When SmBi₂O₄Cl in P4/mmm, tetragonal is calculated with HSE06, the N(E) within ~0.4 eV of EF is 0.269 states/eV per atom, the near-EF spin polarization is 100 % and the maximum local spin moment is 4.978 μ_B.

We ran vdW-DF-C09 on ordered Mg₀.₂Cd₀.₄Hg₀.₄Te in Imm2, orthorhombic (remark: doubtful: it includes the strain energy of another functional's geometry) and found that its formation energy is -0.32 eV/atom.

We ran PBEsol on Y₈Zn₂In intermetallic in C2/m, monoclinic and found that its V/N is 26.6 Å³ per atom.

When the (100) face of lanthanum ruthenium iron phosphide LaRuFeP₂ in I-4m2, tetragonal (7.8 Å film) is calculated with mTASK, the calculated VBM–CBM gap is 0.00 eV.

We ran HSE06 on a (101) film of lutetium bismuth oxide Lu₂BiO₂ (about 7 Å thick (on the ordered crystal's own axes)) and found that its N(E) within ~0.2 eV of EF is 0.182 states/eV per atom.

When Al(In) in Sr₃Ag₉In₂ intermetallic in C2/m, monoclinic (1 in 4) is calculated with PBEsol, the energy of substitution is 0.23 eV.

We ran optPBE-vdW on In substituting for Ga (8-fold site) in MgNi4Ga3 in R-3m (1 in 12) and found that its N(E) within ~0.4 eV of EF is 0.506 states/eV per atom.

We ran PET-OMat-S (machine-learned potential) on the strontium gold tin selenide SrAu₂SnSe₄ in I222, orthorhombic and found that its V/N is 29.6 Å³ per atom.

We ran N12 on a (001)-oriented cadmium selenide surface in P4₂/mnm, tetragonal (6.5 Å film) and found that its ionisation energy is 5.29 eV. Measurements on CdSe (P63mc) find an ionisation energy of 6.6 eV (photoemission threshold).

We ran HSE06 on the (001) face of sodium copper zirconium sulfide Na₂Cu₂ZrS₄ in C2/m, monoclinic (13.0 Å film) and found that its surface energy is 0.29 J m⁻².

When L12 UIr₃ is calculated with PBEsol, the V/N is 16.0 Å³ per atom. In the lab, UIr3 (Pm-3m) shows a volume of 16.28 Å³/atom (diffraction).

We ran PBEsol on TiIr intermetallic in Cmcm, orthorhombic and found that its incompressibility is 248 GPa.

We ran HSE06 on the gadolinium phosphide GdP₅ in P2₁/m, monoclinic and found that its net magnetization is 1.17 Bohr magnetons per atom.

We ran PET-OMat-S (machine-learned potential) on the platinum boride Pt₅B₂ in C2/c, monoclinic and found that its incompressibility is 224 GPa.

When Br(Cl) (4-fold site) in ordered Rb₀.₅Li₀.₅Cl in P4/nmm, tetragonal (6.25% Br) is calculated with HSE06, the a-axis lattice constant is 4.814 angstrom, the cell length c is 9.281 angstrom, the avg. dopant–NN distance (4 neighbors) is 2.632 angstrom and the change in average atomic volume is 1.412 %.

When a (11-20)-oriented B₅PAs₃Sb surface in R3m, rhombohedral (5.1 Å film) is calculated with r2SCAN (remark: doubtful), the vacuum work function is 5.50 eV.